Computed values

Task: estimate the HSE result for BeGaAsTe in P3m1.
Answer: minimum vertical separation between the two lowest conduction bands near the CBM (HSE06, up to 5 eV) 0.46 eV

Task: estimate the r²SCAN result for Ba3PdSi5 in P-62m (spin-orbit: if heavy).
Answer: line resistivity at 8 nm linewidth and 300 K (square cross-section, r2SCAN with any spin-orbit coupling correction) 173.2 micro-ohm cm

Q: What does r²SCAN give for Mg4Pt7Ga6 in Im-3m?
A: The bulk modulus B is 143 GPa.

Task: estimate the optB86b-vdW result for rhombohedral LiTa2B2N2 in R-3m, #166.
Answer: total magnetic moment per atom 0.00 μB/atom

Task: estimate the DD-r2SCANH with spin-orbit coupling result for cubic BeRh2O4 in Fd-3m, #227.
Answer: theoretical band-gap energy 2.91 eV

Task: estimate the r²SCAN result for HgZn2BeSe4 in I-4.
Answer: ΔHf -0.69 eV/atom

Q: What does r²SCAN give for the (11-20) surface of MoCrC2 in P-6m2 (no spin)?
A: The surface energy is 3.43 J/m^2.

Task: estimate the r²SCAN result for orthorhombic GdLu3O6 in Ibca, #73.
Answer: ΔHf -3.82 eV/atom

Q: What does r²SCAN give for ZrCoSb in P63mc?
A: The modulus of elasticity in shear is 74 GPa and the Young's modulus E is 188 GPa.
As measured, ZrCoSb (F-43m) has a Young's modulus of 201 GPa.

Q: What does r²SCAN give for tetragonal FeNi2 (113) in P4/mmm, #123?
A: The WF is 5.00 eV.

Task: estimate the r2SCAN+U result for monoclinic MgNiMnF6 in P2_1/c, #14.
Answer: density 4.04 g/cm³ and energy above the convex hull of competing phases 8 meV per atom

Q: What does r2SCAN+U give for tetragonal NiNbSbO6 in P-42_1m, #113?
A: The total magnetic moment per atom is 0.00 μB/atom.